DFT results

Formula, Space group, Case, experimental value, Theory, Remark, Calculated band gap [eV]
3C-aluminum nitride, -, -3% isotropic strain within the (001) plane, "unstrained AlN (zincblende, F-43m): band gap = 5.34 eV", DSH, -, 5.27
Al6PAs5, "P-4m2, no. 115", -, -, evGW0@r2SCAN, -, 2.01
La2NbAsO8, I-4m2, "+2% biaxial strain in the (100) plane, other dimensions held", -, DFT-HSE06, -, 5.88
lithium gold hydride Li2AuH5, "I4mm, no. 107", -, -, PBEsol+D3, -, 0.00
intermetallic Ta2NbWRu2, "Cmmm, no. 65", at a pressure of 10 GPa, -, DFT-HSE06, -, 0.00
ordered Mg0.5Zn0.5O, "Pmn21, no. 31", +0.8% isotropic strain within the (001) plane, "Mg0.5Zn0.5O (alloy, P63mc): band gap = 4.5 eV (film)", DFT-HSE06, -, 3.50
intermetallic ScAgZnSn, "Pmmm, no. 47", -, -, DFT-HSE06, -, 0.00
ordered K2Te0.5Se0.5, "P4/mmm, no. 123", same cell size and shape as Rb4TeSe, -, HISS+SOC, -, 2.62
Hf2Zr2O, P-3m1, -, -, DFT-HSE06, -, 0.00
KBrF2, "P63/mmc, no. 194", -, -, DFT-HSE06, -, 4.33
Mg3NBi, "Pm-3m, no. 221", at a pressure of 15 GPa, -, DFT-HSE06, -, 1.62
In5GaAs3Sb3, "P3m1, no. 156", -, -, r2SCAN0, -, 0.59
ZrNb3C2N2, "P4/mmm, no. 123", -, -, DFT-HSE06, -, 0.00
AlB4N3P2, "R3m, no. 160", -1% isotropic strain within the (0001) plane, -, GFN1-xTB (tight binding), doubtful: the gap is so narrow that the bands may be crossed or inverted, 0.14
barium stannate, "C2/m, no. 12", -, "BaSnO3 (perovskite, Pm-3m): band gap = 3.2 eV", r2SCAN+D3(BJ), -, 2.81
Al2CS, "P-4m2, no. 115", -, -, QSGW, -, 1.77
Zn2ZrO4, Pbam, -, -, DFT-PBEsol, -, 2.64
SrZrSi2O7, "Cmcm, no. 63", -, -, HSE12, -, 6.92
intermetallic W4Nb3Mo, "Cm, no. 8", +1.5% isotropic strain within the (001) plane, -, HISS+SOC, -, 0.00
intermetallic ZrPdIn2, "P4/mmm, no. 123", -, -, PBEsol+SOC, -, 0.00
PtSSe, "P-3m1, no. 164", -, -, sX-LDA, doubtful: the gap is so narrow that the bands may be crossed or inverted, 0.04
barium diselenide, "I4/mcm, no. 140", same cell size and shape as CaSe2, -, DFT-PBEsol, -, 0.63
K2TeBr3Cl3, Cm, -, -, DFT-HSE06, -, 3.17
In4GaAsBi4, "Imm2, no. 44", same cell size and shape as In4GaAsSb4, -, HISS+SOC, -, 0.00
Ga2NAs, "P3m1, no. 156", +1.5% isotropic strain within the (11-20) plane, -, DFT-HSE06, -, 0.00
YSH, "P63/mmc, no. 194", -2% isotropic strain within the (11-20) plane, -, DFT-r2SCAN, -, 2.32
Hf5ZrAuSn, Pmm2, -, -, DFT-r2SCAN, -, 0.00
NiC2N2SeS, "Cm, no. 8", under uniaxial strain of -1.5% in the [010] direction, -, r2SCAN+rVV10, -, 1.01
ordered Sc0.4Al0.6N, "Imm2, no. 44", -, -, r2SCAN+rVV10, -, 3.09
intermetallic VTaRh6, "P4/mmm, no. 123", -, -, DFT (LDA), -, 0.00
silver lead bromide Ag2PbBr4, "C2/m, no. 12", -, -, DD-RSH-CAM, -, 4.32
Hf3Pt2SSe9, P3m1, +1% uniaxial strain along [1-100], -, RS-DDH+SOC, -, 0.55